Computed values

Crystal & Space group & Case & Method & Remark & Result & measured \\
\hline
RbBiS2 & R3m & - & PET-OMat-S (machine-learned potential) & - & directionally averaged lattice thermal conductivity κ$_{L}$ at 300 K 1.291 W/(m·K); κ$_{lat}$ ⊥ c at 300 K 1.527 W/(m·K); lattice thermal conductivity in the c direction at 300 K 0.819 W/(m·K); Tr(κ$_{L}$)/3 at 300 K with zero isotopic mass variance 1.293 W/(m·K) & - \\
Hg2MgSTe2 & Cm & - & r²SCAN & doubtful & directionally averaged lattice thermal conductivity κ$_{L}$ at 300 K 0.663 W/(m·K); Tr(κ$_{L}$)/3 at 300 K with zero isotopic mass variance 0.666 W/(m·K) & - \\
anatase TiO2 & I41/amd & +1.5% shear strain between [100] and [001] & r²SCAN & doubtful & directionally averaged lattice thermal conductivity κ$_{L}$ at 300 K 9.399 W/(m·K); lattice thermal conductivity in the c direction at 300 K 5.627 W/(m·K); Tr(κ$_{L}$)/3 at 300 K with zero isotopic mass variance 9.429 W/(m·K) & TiO2 (I41/amd): thermal conductivity 4.3 W/(m K) (film, 345 nm, along c, 295 K, time-domain thermoreflectance); TiO2 (anatase, I41/amd): thermal conductivity 5.7 W/(m K) (300 nm polycrystalline sputtered film, through-thickness, electrical conductivity below 3 S/m, pulsed light heating thermoreflectance) \\
AlAs$_{3}$Ga$_{2}$ & I$\bar{4}$m2 & +1% equibiaxial strain in (001) & PET-OMAD-S (machine-learned potential) & - & directionally averaged lattice thermal conductivity κ$_{L}$ at 300 K 25.22 W/(m·K); κ$_{lat}$ ⊥ c at 300 K 27.58 W/(m·K); Tr(κ$_{L}$)/3 at 300 K with zero isotopic mass variance 25.54 W/(m·K) & - \\
HfSiO4 & P4/nbm & - & GGA-PBEsol & doubtful: two programs disagree under PBEsol & directionally averaged lattice thermal conductivity κ$_{L}$ at 300 K 13.97 W/(m·K); κ$_{lat}$ ⊥ c at 300 K 11.95 W/(m·K); lattice thermal conductivity in the c direction at 300 K 17.99 W/(m·K); Tr(κ$_{L}$)/3 at 300 K with zero isotopic mass variance 14.09 W/(m·K) & HfSiO4 (I41/amd): thermal conductivity 13.3 W/(m K) (polycrystal, 97.6% dense, 303 K, laser flash and hot disk) \\
spinel CdO$_{4}$Rh$_{2}$ & - & - & PET-MAD-S 1.6 (machine-learned potential) & - & directionally averaged lattice thermal conductivity κ$_{L}$ at 300 K 14.73 W/(m·K); Tr(κ$_{L}$)/3 at 300 K with zero isotopic mass variance 14.86 W/(m·K) & - \\
CdHgSe$_{8}$Zn$_{6}$ & P3m1 & - & GGA-PBEsol & doubtful & directionally averaged lattice thermal conductivity κ$_{L}$ at 300 K 2.445 W/(m·K); lattice thermal conductivity in the c direction at 300 K 1.141 W/(m·K); Tr(κ$_{L}$)/3 at 300 K with zero isotopic mass variance 2.526 W/(m·K) & - \\
MgMoN$_{2}$ & P6$_{3}$/mmc & +0.8% uniaxial deformation along [11$\bar{2}$0] & PET-OMat-S+D3(BJ) (machine-learned potential) & - & directionally averaged lattice thermal conductivity κ$_{L}$ at 300 K 60.64 W/(m·K); κ$_{lat}$ ⊥ c at 300 K 75.83 W/(m·K); lattice thermal conductivity in the c direction at 300 K 30.26 W/(m·K); Tr(κ$_{L}$)/3 at 300 K with zero isotopic mass variance 75.61 W/(m·K) & - \\
delafossite YCuO2 & R-3m & +1.5% shear strain between [11-20] and [1-100] & GGA-PBEsol & doubtful: differences from other cells or methods may come from unequal k-meshes, smearings or other settings & directionally averaged lattice thermal conductivity κ$_{L}$ at 300 K 16.56 W/(m·K); κ$_{lat}$ ⊥ c at 300 K 15.31 W/(m·K); lattice thermal conductivity in the c direction at 300 K 19.06 W/(m·K); Tr(κ$_{L}$)/3 at 300 K with zero isotopic mass variance 16.79 W/(m·K) & - \\
ordered AlP$_{0.25}$As$_{0.75}$ & R3m & at 4 GPa & PET-OMAD-S (machine-learned potential) & - & directionally averaged lattice thermal conductivity κ$_{L}$ at 300 K 39.72 W/(m·K); κ$_{lat}$ ⊥ c at 300 K 44.23 W/(m·K); Tr(κ$_{L}$)/3 at 300 K with zero isotopic mass variance 39.72 W/(m·K) & - \\
wurtzite cadmium selenide & P6$_{3}$mc & +0.75% uniaxial deformation along [11$\bar{2}$0] & GGA-PBEsol & doubtful & directionally averaged lattice thermal conductivity κ$_{L}$ at 300 K 7.571 W/(m·K); κ$_{lat}$ ⊥ c at 300 K 7.377 W/(m·K); lattice thermal conductivity in the c direction at 300 K 7.959 W/(m·K); Tr(κ$_{L}$)/3 at 300 K with zero isotopic mass variance 7.774 W/(m·K) & CdSe (hexagonal, P63mc): thermal conductivity 6.9 W/(m K) (single crystal, along c, undoped); unstrained CdSe (hexagonal, point group 6mm, P63mc): thermal conductivity 6.2 W/(m K) (single crystal, in the basal plane, 293 K); unstrained CdSe (wurtzite, P63mc): thermal conductivity 0.09 W/(cm K), or 9 W/(m K) (300 K) \\
lithium iodate & P6$_{3}$ & at 5 GPa & r²SCAN & - & directionally averaged lattice thermal conductivity κ$_{L}$ at 300 K 4.401 W/(m·K); κ$_{lat}$ ⊥ c at 300 K 4.154 W/(m·K); lattice thermal conductivity in the c direction at 300 K 4.894 W/(m·K); Tr(κ$_{L}$)/3 at 300 K with zero isotopic mass variance 4.409 W/(m·K) & LiIO3 (P63) at ambient pressure: thermal conductivity 1.27 W/(m K) (in the basal plane, 298 K), thermal conductivity 0.65 W/(m K) (along c, 300 K); LiIO3 (α, P63) at ambient pressure: thermal conductivity 0.65 W/(m K) (single crystal, along c) \\
beryllia & I4/m & +3% equibiaxial strain in (001) & PET-MAD-S 1.6+D3(BJ) (machine-learned potential) & - & directionally averaged lattice thermal conductivity κ$_{L}$ at 300 K 76.38 W/(m·K); κ$_{lat}$ ⊥ c at 300 K 61.72 W/(m·K); lattice thermal conductivity in the c direction at 300 K 105.7 W/(m·K); Tr(κ$_{L}$)/3 at 300 K with zero isotopic mass variance 76.57 W/(m·K) & unstrained BeO (P63mc): thermal conductivity 270 W/(m K) (ceramic, 323 K, 99.5% BeO), thermal conductivity 272 W/(m K) (ceramic, 300 K, 2% porosity); unstrained BeO (bromellite, P63mc): thermal conductivity 370 W/(m K) (in the basal plane) \\
CdMgO$_{3}$Zn & P3m1 & -0.5% equibiaxial strain in (0001) & r²SCAN & - & directionally averaged lattice thermal conductivity κ$_{L}$ at 300 K 16.74 W/(m·K); κ$_{lat}$ ⊥ c at 300 K 21.16 W/(m·K); lattice thermal conductivity in the c direction at 300 K 7.897 W/(m·K); Tr(κ$_{L}$)/3 at 300 K with zero isotopic mass variance 17.87 W/(m·K) & - \\
BBrCa$_{2}$N$_{2}$ & R$\bar{3}$m & - & PET-OMAD-S (machine-learned potential) & - & directionally averaged lattice thermal conductivity κ$_{L}$ at 300 K 5.402 W/(m·K); κ$_{lat}$ ⊥ c at 300 K 6.425 W/(m·K); lattice thermal conductivity in the c direction at 300 K 3.355 W/(m·K); Tr(κ$_{L}$)/3 at 300 K with zero isotopic mass variance 5.502 W/(m·K) & - \\
CsPSr & P4/nmm & - & r²SCAN & doubtful: two programs disagree under PBEsol & directionally averaged lattice thermal conductivity κ$_{L}$ at 300 K 1.331 W/(m·K); κ$_{lat}$ ⊥ c at 300 K 1.648 W/(m·K); lattice thermal conductivity in the c direction at 300 K 0.697 W/(m·K); Tr(κ$_{L}$)/3 at 300 K with zero isotopic mass variance 1.334 W/(m·K) & - \\
wurtzite boron arsenide & P6$_{3}$mc & - & r²SCAN & - & directionally averaged lattice thermal conductivity κ$_{L}$ at 300 K 1071 W/(m·K); κ$_{lat}$ ⊥ c at 300 K 1156 W/(m·K); lattice thermal conductivity in the c direction at 300 K 900.8 W/(m·K); Tr(κ$_{L}$)/3 at 300 K with zero isotopic mass variance 1236 W/(m·K) & BAs (F-43m): thermal conductivity 1500 W/(m K) (295 K, nanosecond TDTR), thermal conductivity 1160 W/(m K) (295 K, time-domain thermoreflectance) \\
double perovskite Ba2ScNbO6 & Fm-3m & at 16 GPa & r²SCAN & doubtful: two programs disagree under PBEsol & directionally averaged lattice thermal conductivity κ$_{L}$ at 300 K 10.60 W/(m·K); Tr(κ$_{L}$)/3 at 300 K with zero isotopic mass variance 10.64 W/(m·K) & - \\
ordered ZnSe$_{0.5}$Te$_{0.5}$ & P$\bar{4}$m2 & - & r²SCAN & - & directionally averaged lattice thermal conductivity κ$_{L}$ at 300 K 12.96 W/(m·K); κ$_{lat}$ ⊥ c at 300 K 13.18 W/(m·K); lattice thermal conductivity in the c direction at 300 K 12.50 W/(m·K); Tr(κ$_{L}$)/3 at 300 K with zero isotopic mass variance 13.51 W/(m·K) & - \\
SSe$_{2}$Zn$_{3}$ & Cmc2$_{1}$ & - & PET-OMat-S+D3(BJ) (machine-learned potential) & - & directionally averaged lattice thermal conductivity κ$_{L}$ at 300 K 12.88 W/(m·K); Tr(κ$_{L}$)/3 at 300 K with zero isotopic mass variance 13.45 W/(m·K) & - \\
alpha-V2O5 & Pmmn & - & PET-MAD-S 1.6 (machine-learned potential) & - & directionally averaged lattice thermal conductivity κ$_{L}$ at 300 K 5.022 W/(m·K); Tr(κ$_{L}$)/3 at 300 K with zero isotopic mass variance 5.027 W/(m·K) & thermal conductivity 4.4 W/(m K) (298 K) \\
AlBN$_{2}$ & P3m1 & - & PET-MAD-S 1.6 (machine-learned potential) & - & directionally averaged lattice thermal conductivity κ$_{L}$ at 300 K 24.65 W/(m·K); κ$_{lat}$ ⊥ c at 300 K 19.32 W/(m·K); lattice thermal conductivity in the c direction at 300 K 35.30 W/(m·K); Tr(κ$_{L}$)/3 at 300 K with zero isotopic mass variance 24.85 W/(m·K) & - \\
CdS$_{3}$Zn$_{2}$ & I$\bar{4}$m2 & -1.5% equibiaxial strain in (001) & r²SCAN & - & directionally averaged lattice thermal conductivity κ$_{L}$ at 300 K 12.26 W/(m·K); κ$_{lat}$ ⊥ c at 300 K 13.68 W/(m·K); Tr(κ$_{L}$)/3 at 300 K with zero isotopic mass variance 13.09 W/(m·K) & - \\
zincblende gallium(III) nitride & - & at 8 GPa & PET-OMat-S (machine-learned potential) & - & directionally averaged lattice thermal conductivity κ$_{L}$ at 300 K 254.9 W/(m·K); Tr(κ$_{L}$)/3 at 300 K with zero isotopic mass variance 356.1 W/(m·K) & GaN (P63mc) at ambient pressure: thermal conductivity 230 W/(m K) (295 K) \\